[PET-OMat-S (machine-learned potential)] CaLaCu2Ge4 in Amm2: incompressibility = 72 GPa
[PET-OMAD-S (machine-learned potential)] PtYSiGe in Amm2, no. 38, 1/1 superlattice: V/N = 18.4 A^3/atom
[r2SCAN meta-GGA] Al2Pd2LaAg in P-3m1, no. 164: crystallographic density Dx = 7.298 g/cc, nearest-neighbor distance averaged over all atoms = 2.710 Å, lattice constant a = 4.393 Å, unit cell dimension c = 6.992 Å, average distance from Pd to its 10 nearest neighbors = 2.880 Å
[r2SCAN meta-GGA] TiVN2 in P-3m1, 3 + 3 superlattice: V/N = 9.1 A^3/atom
[HSE06 hybrid DFT] Nb3S in Pm-3n, no. 223: DOS near EF (about ±0.4 eV) = 0.426 states/eV per atom
[SevenNet-0 (machine-learned potential)] PdNiMgSrSi2 in P2/m, no. 10, 1/1 superlattice: V/N = 18.7 A^3/atom
[HSE06 hybrid DFT] GaIrFeTi in F-43m, no. 216: lattice constant a = 5.954 Å, crystallographic density Dx = 11.51 g/cc, nearest-neighbor distance averaged over all atoms = 2.578 Å, average distance from Ga to its 8 nearest neighbors = 2.578 Å
[HSE06 hybrid DFT] Ag4Y2AlLa in P4/mmm, no. 123, 1/1 superlattice: DOS near EF (about ±0.4 eV) = 0.542 states/eV per atom
[DFT (PBEsol)] ZrCr2Se in Cmcm (remark: not the ground state; doubtful): heat of formation = -0.18 eV/atom
[r2SCAN meta-GGA] Pb3Sn3Se2Te4 in Pm, no. 6: V/N = 32.5 A^3/atom
[HSE06 hybrid DFT] Cu4ScGd in Pmna, no. 53, 2/2 superlattice: heat of formation = -0.18 eV/atom
[DFT (PBEsol)] LiCu2Pd2In in Imm2, 1 + 1 superlattice: heat of formation = -0.27 eV/atom
[vdW-DF-cx] CoCuF4 in Cmmm, 1 + 1 superlattice (remark: doubtful: the run may have ended in a false, metastable or unconverged electronic or spin state): DOS near EF (about ±0.4 eV) = 0.945 states/eV per atom, spin polarization near the Fermi level = -47.11 %, highest spin moment of any atom = 2.716 μB
[r2SCAN meta-GGA] CoTi4 in I4/m, no. 87: V/N = 15.3 A^3/atom
[vdW-DF2] Cu2SrO2 in I4_1/amd, no. 141: electron effective mass = 1.12 m₀
[optPBE-vdW] Ni2HfSi2 in I4/mmm, no. 139: DOS near EF (about ±0.4 eV) = 0.560 states/eV per atom
[r²SCAN+SOC] LiRuSc2 in Fm-3m, no. 225 (remark: doubtful: it includes the strain energy of another functional's geometry): heat of formation = -0.36 eV/atom
[DFT-LDA] ordered Zr0.5Ti0.5Si0.5Ge0.5 in Pmmm, no. 47, 1/1 superlattice: V/N = 16.2 A^3/atom
[PBEsol+SOC] MnLi2Br2Cl2 in Cmmm, no. 65, 1/1 superlattice: magnetic moment per atom = 0.71 μ_B/atom
[r2SCAN meta-GGA] LuSe in P6_3/mmc, no. 194: crystallographic density Dx = 9.475 g/cc, nearest-neighbor distance averaged over all atoms = 2.785 Å, lattice constant a = 3.890 Å, unit cell dimension c = 13.59 Å, average distance from Lu to its 6 nearest neighbors = 2.817 Å
[PET-OMat-S (machine-learned potential)] CdScCsS3 in Cmcm, no. 63: elastic Debye temperature θD = 220.9 K
[vdW-DF3-opt2] V2Co3Rh3 in R-3m, 1 + 1 superlattice: V/N = 12.2 A^3/atom
[r²SCAN+D3(BJ)] NbS2H, 2D form, bilayer, 180° twist, S on top of Nb: ionization potential = 6.53 eV
[r2SCAN meta-GGA] cubic inverse perovskite Ca3SiO: V/N = 20.7 A^3/atom [experiment: Ca3SiO (Pnma): volume 20.98 Å³/atom (diffraction)]
[vdW-DF-C09] Si2SnGe in P-4m2, 1 + 1 superlattice: shear modulus (VRH average) = 43.37 GPa, VRH-averaged elastic modulus E = 107.0 GPa, shear sound speed (polycrystalline) = 3.229 km/s, elastic Debye temperature θD = 365.8 K
[MACE-MPA-0 (machine-learned potential)] In4RhPt in Pmmn, no. 59, 2/2 superlattice: V/N = 22.3 A^3/atom
[RPA@PBEsol] Co5Cu in P-6m2 (remark: doubtful: it includes the strain energy of another functional's geometry): heat of formation = 0.03 eV/atom
[rSCAN] HgCdSe2 in I-42d: V/N = 29.3 A^3/atom
[r2SCAN meta-GGA] MoAs2 in Cmc2_1, no. 36: lattice constant a = 3.275 Å, cell length b = 11.76 Å, unit cell dimension c = 5.321 Å, crystallographic density Dx = 7.965 g/cc, nearest-neighbor distance averaged over all atoms = 2.464 Å, average distance from As to its 4 nearest neighbors = 2.550 Å
[r2SCAN meta-GGA] VTiB2 in C2/m, no. 12, 2/2 superlattice: V/N = 9.8 A^3/atom
[PET-OMat-S (machine-learned potential)] In2AgCuAu8 in Pmmm, no. 47, 1/1 superlattice: heat of formation = -0.08 eV/atom
[r2SCAN meta-GGA] B1 ZrC: calculated electronic band gap = 0.00 eV